As measured, GeTe (R3m) has a bulk modulus of 35 GPa (synchrotron powder XRD in a diamond anvil cell). At the RPBE level, alpha-GeTe (No. 160) shows a bulk modulus B0 of 23 GPa.